First-principles data

BaLaAgS3 [Cmcm] was studied in DD-r2SCANH, where its calculated smallest direct gap equals 3.446 eV.
Within LC-ωPBE, trigonal TiSn3C4 [P3m1] is found to have a calculated smallest direct gap of 7.443 eV.
Within HSEsol, monoclinic NaTlSe2S [Cm] is found to have a calculated smallest direct gap of 1.551 eV and a hole mass (harmonic mean over directions) of 0.617 m_e.
monoclinic Al8P5Sb3 [Pm] was studied in TASK, where its calculated smallest direct gap equals 1.308 eV.
orthorhombic InVO4 [Pnc2] (lattice fixed to that of InNbO4) was studied in DD-PBE0, where its calculated smallest direct gap equals 3.635 eV.
Within PBEsol, cubic Mg3CdTe4 [P-43m] is found to have a calculated smallest direct gap of 1.807 eV. Experiment gives Mg3CdTe4 (alloy, F-43m) a band gap of 2.8 eV (film).
A-type Y2O3 [P-3m1] (+0.75% uniaxial strain along [1-100]) was studied in HSE06, where its calculated smallest direct gap equals 5.943 eV. As measured, unstrained Y2O3 (Ia-3) has a band gap of 5.6 eV (approximate value).
Within HSE06, cubic K3TeH [Pm-3m] is found to have a calculated smallest direct gap of 4.014 eV.
trigonal Zn3Ga3Si2TaO14 [P321] was studied in HSE06, where its calculated smallest direct gap equals 4.726 eV.
Within RS-DDH, monoclinic Hf3TiO8 [C2/m] (biaxially strained by -1.6% in the (001) plane) is found to have a calculated smallest direct gap of 4.612 eV.
trigonal MgCd2S3 [P-3m1] (biaxially strained by -1% in the (0001) plane) was studied in PBEsol, where its calculated smallest direct gap equals 1.387 eV.
Within HSE06, spinel ZnGa2O4 (pressure: 3 GPa) is found to have a calculated smallest direct gap of 4.671 eV.
monoclinic LaYTa2O8 [P2] (biaxially strained by +1.2% in the (001) plane) was studied in HSE06, where its calculated smallest direct gap equals 5.794 eV.
monoclinic AsTe2 [C2/m] (lattice fixed to that of SbTe2) was studied in HSE06+D3(BJ), where its calculated smallest direct gap equals 0.427 eV.
M'-LuTaO4 was studied in DD-RSH-CAM, where its calculated smallest direct gap equals 7.439 eV.
Within AM05, tetragonal Rb2SrMgBi2 [P-4m2] (lattice fixed to that of Cs2SrMgBi2) is found to have a calculated smallest direct gap of 0.444 eV.
trigonal Mg2SrS3 [P-3m1] was studied in r2SCAN, where its calculated smallest direct gap equals 3.589 eV.
Within HSE06, hexagonal BaAgP [P63/mmc] is found to have a calculated smallest direct gap of 1.131 eV.
Within AM05, rhombohedral CdZnIn4O8 [R3m] (biaxially strained by +1.6% in the (0001) plane) is found to have a calculated smallest direct gap of 0.437 eV.
trigonal InAlN2 [P3m1] was studied in DSH, where its calculated smallest direct gap equals 1.916 eV. In experiments on Al0.5In0.5N (alloy, wurtzite, P63mc), the optical gap is 2.56 eV (film, sputtered on sapphire, degenerate n-type 10^20-10^21 cm-3, Burstein-Moss shifted).
Within HSE06+D3(BJ), P2Se3 [P-3m1] is found to have a calculated smallest direct gap of 0.750 eV.
Within mTASK, Fr2AgGaF6 [Fm-3m] (+0.75% biaxial strain in the (111) plane) is found to have a calculated smallest direct gap of 5.034 eV.
Within HISS, orthorhombic KGaO2 [Pna21] (lattice fixed to that of KAlO2) is found to have a calculated smallest direct gap of 6.247 eV.
α-SnS (pressure: 2 GPa) was studied in r2SCAN+rVV10, where its calculated smallest direct gap equals 1.055 eV. In the lab, SnS (orthorhombic, Pnma) at ambient pressure shows a smallest direct gap of 1.3 eV (approximate).